Calculated properties

r2SCAN meta-GGA predicts that CsNiO$_2$ (C2/c) has an average volume per atom of 20.2 Å³/atom.
r2SCAN meta-GGA predicts that Ca$_4$ScAsS$_4$ (I4/mmm) has an average volume per atom of 22.5 Å³/atom.
r2SCAN meta-GGA gives BaCuNbS$_4$ (I-4) an average volume per atom of 24.5 Å³/atom.
r2SCAN+rVV10 predicts that Y$_2$TaS$_5$ (P-1) has an average volume per atom of 21.7 Å³/atom.
r2SCAN+rVV10 predicts that BaSr$_2$PbO (P4/mmm) has an average volume per atom of 29.1 Å³/atom.
r2SCAN meta-GGA gives Sc$_2$MoN$_4$ (P6$_3$/mmc) an average volume per atom of 10.7 Å³/atom.
r2SCAN meta-GGA predicts that Y$_2$Pd$_2$O$_7$ (Fd-3m) has an average volume per atom of 11.9 Å³/atom.
r2SCAN meta-GGA predicts that CaCoCrWSe$_6$ (P1) has an average volume per atom of 22.2 Å³/atom.
r2SCAN+rVV10 predicts that Ta$_3$SiBi$_2$ (C2/m) has an average volume per atom of 21.7 Å³/atom.
r2SCAN+rVV10 gives Y2Zr2O2N2I3F (P21/m) an average volume per atom of 21.0 Å³/atom.
HSEsol predicts that RbPt$_2$S$_3$ (R-3m) has an average volume per atom of 23.8 Å³/atom.
r2SCAN meta-GGA predicts that NiTh$_3$SiO$_5$ (P4/nmm) has an average volume per atom of 15.1 Å³/atom.
As measured, SrCo3(P2O7)2 (P21/c) has a volume of 11.52 Å³/atom (293 K, diffraction). r2SCAN+U predicts that SrCo3(P2O7)2 (P21/c) has an average volume per atom of 11.6 Å³/atom.
r2SCAN meta-GGA predicts that Ti$_5$Mn$_4$Al (P4/m) has an average volume per atom of 14.2 Å³/atom.
Experimentally, MnWO4 (P2/c) has a volume of 11.58 Å³/atom (diffraction). r2SCAN+U predicts that MnWO₄ (P2/c, No. 13) has an average volume per atom of 11.6 Å³/atom.
r2SCAN meta-GGA gives AuGaSe$_2$ (C2) an average volume per atom of 24.2 Å³/atom.
r2SCAN+U gives Ba$_2$Mn$_2$Fe$_7$GaO$_{16}$ (Pc) an average volume per atom of 13.0 Å³/atom.
r2SCAN meta-GGA gives Ni$_3$Pd$_4$Cu (R-3m) an average volume per atom of 13.2 Å³/atom.
r2SCAN meta-GGA predicts that MnFeGa$_2$ (R-3m) has an average volume per atom of 13.8 Å³/atom.
r2SCAN meta-GGA predicts that YZr$_2$NbO$_8$ (Fmm2) has an average volume per atom of 11.8 Å³/atom.
r2SCAN meta-GGA predicts that Ag2Zn2O5 (P-3m1) has an average volume per atom of 11.8 Å³/atom.
r2SCAN meta-GGA predicts that Sr$_4$CuO$_5$ (Immm) has an average volume per atom of 15.6 Å³/atom.
r2SCAN+rVV10 predicts that WOI$_2$ (P4$_2$/mmc) has an average volume per atom of 26.0 Å³/atom.
r2SCANh predicts that BaLaYHfO6 (P21) has an average volume per atom of 14.9 Å³/atom.